[WC] monoclinic hafnium molybdate (C2/c, no. 15), under biaxial strain of +2% in the (001) plane, other dimensions fixed: calculated direct band gap = 2.924 eV
[PBE0] 2H delafossite copper aluminum oxide: calculated direct band gap = 4.653 eV
[evGW0@r2SCAN] K4ZnP2 (R-3m, no. 166): calculated direct band gap = 2.422 eV
[PBE0+SOC] Ag2TiSe3 (Imm2, no. 44): calculated direct band gap = 2.600 eV
[HSE06+D3(BJ)] Hf3TeSe5 (P31m, no. 157): calculated direct band gap = 1.603 eV, harmonic average of the effective mass of holes over crystal directions = 0.347 m0
[HISS+SOC] copper zinc germanium selenide (Cu2ZnGeSe4) (I-4, no. 82): calculated direct band gap = 1.390 eV [expt.: band gap 1.38 eV (powder, diffuse reflectance)]
[DFT-HSE06] KGaSnSeS3 (P1, no. 1), lattice parameters set to KGaGeSeS3 values: calculated direct band gap = 3.124 eV
[GLLB-SC] gallium oxide (Ga2O3) (R3m, no. 160), biaxial ε_∥ = -0.5%, (0001) plane: calculated direct band gap = 4.086 eV [expt.: unstrained Ga2O3 (β, C2/m): smallest direct gap 4.9 eV (ARPES)]